DFT results

With r2SCAN+U+rVV10, we obtain for Ni₃Mo₄O₁₅ (#2) a formation energy from the elements of -1.7 eV per atom.
Calculations on PbZr₃₁O₆₄ (#111) with r2SCAN yield an atomic volume of 11 Å^3/atom.
With r2SCAN, we obtain for Ir₃Si₂(011̄2) surface (#164) a specific surface energy of 2.3 J/m².
With r2SCANh, we obtain for ZnBe₂Te₃ (#9) a theoretical bandgap of 2.9 eV.
With r2SCAN, we obtain for NaCo₄Al₂As₂ (#123) (remark: the magnetic order is undecided) a magnetic moment of 0.0 μB per atom.
Calculations on PmN (Fm-3m) (start: HSE06) with GW (G0W0@HSE06) (remark: 4f levels left out) yield a theoretical bandgap of 0.9 eV.
Calculations on LiSbSeS (#62) with HSE06 yield a theoretical direct band gap of 2.29 eV.
With HSE06+D3, we obtain for ScGeSe (#164) a formation energy from the elements of -1.1 eV per atom.
With r2SCAN+rVV10, we obtain for LiGdHg₂Cd₁₂S₁₆ (#121) a formation energy from the elements of -0.8 eV per atom.
Calculations on Ca₄Ni₁₁FeO₁₆ (#2) with r2SCAN+U yield a largest site-resolved magnetic moment of 3.44 μ_B, a μ_0M of 0.21 T and a min(E_non-FM) − E_FM of -50 meV per magnetic atom.
With r2SCAN, we obtain for TiNb₂Co₂NiSi₃ (#156) a magnetic moment of 0.0 μB per atom.
With r2SCAN, we obtain for NaCuTe (#109) an optical dielectric constant calculated with r2SCAN of 7.58.
Calculations on the (100) surface of SmPtSb (F-43m) with r2SCAN yield a specific surface energy of 1.1 J/m².
As measured, Ba3Ge4 (P42/mnm) has a volume of 31.93 Å³/atom (diffraction). Calculations on Ba3Ge4 (P42/mnm) with PBEsol yield an atomic volume of 30 Å^3/atom.
With r2SCAN, we obtain for ε-nickel nitride(112̄1) surface (remark: on (11−21), nearest to Ni) a ΔE‡_diss(H₂S*, r²SCAN) of 0.16 eV and a transition-state (TS) energy for H₂S splitting at the r2SCAN level of -1.05 eV.
Calculations on zinc titanium nitride(320) surface (#33) with r2SCAN+rVV10 (remark: may be polar) yield a specific surface energy of 2.1 J/m².
With r2SCAN, we obtain for NaP3H2 (Cc) an atomic volume of 20 Å^3/atom.
Calculations on LuNi (#141) with r2SCAN, harmonic yield a min ω_opt(Γ) (r2SCAN, < 0 if imaginary) of 64 1/cm, a highest Γ-point phonon frequency without LO-TO splitting (r2SCAN) of 217 1/cm, a lowest wavenumber of the cell-doubling phonons calculated with r2SCAN (negative if imaginary) of 30 1/cm, a r2SCAN most negative phonon frequency (0 if no imaginary modes) of 0 1/cm, an upper limit of the r2SCAN phonon spectrum of 223 1/cm and a mean vibrational frequency from the r²SCAN functional of 120 1/cm.
With HSE06, we obtain for Ca₂PCl (#227) a theoretical direct band gap of 2.39 eV, a density ρ of 2.36 g/cm³ and an energy relative to the most stable decomposition products of 17 meV per atom.
With r2SCAN+rVV10, we obtain for BGSe(001) surface (#7) (remark: may be polar) a specific surface energy of 0.5 J/m².
Calculations on Ta₆C₅(101̄) surface (#12) with r2SCAN yield a specific surface energy of 2.0 J/m².
With r2SCAN, we obtain for PaFe₂Ga₂C (#123) a largest site-resolved magnetic moment of 2.12 μ_B, a μ_0M of 0.61 T, a modulus of the electron spin polarization P(E_F) of 0.00 % and a min(E_non-FM) − E_FM of 8 meV per magnetic atom.
With r2SCAN, we obtain for Rb₂MgMn₂ZnAs₄ (#21) a formation energy from the elements of -0.6 eV per atom.
With r2SCAN, we obtain for sodium molybdate(11̄0) surface (#2) a specific surface energy of 0.3 J/m².
Calculations on K₆Li₄Ba₅Mg₅H₃₀ (#160) with r2SCAN yield a formation energy from the elements of -0.5 eV per atom.
Calculations on the point defect Hᵢ in ScNb₁₁N₂₀ (#6) with r2SCAN (remark: in a cell of 32 atoms) yield a binding energy of a single interstitial H atom of 1.74 eV and a volume occupied by a single inserted H atom of 0.7 Å^3.
With LDA, we obtain for Cs₆Sc₈O₁₅ (#12) a bulk elastic modulus of 75 GPa.
Calculations on lithium aluminum telluride(102) surface (#122) with r2SCAN yield a specific surface energy of 0.4 J/m².
With r2SCAN+rVV10, we obtain for In₂TeS₂ (#8) an atomic volume of 25 Å^3/atom.
Calculations on TiV₂O₇ (#15) with r2SCAN yield an atomic volume of 18 Å^3/atom.
With r2SCAN+rVV10, we obtain for CaSnSeS (#160) a density ρ of 4.42 g/cm³, an energy relative to the most stable decomposition products of 114 meV per atom and a cohesion energy of 4.23 eV per atom.
Calculations on Pt₄CuAl (#8) with r2SCAN yield a theoretical bandgap of 0.0 eV.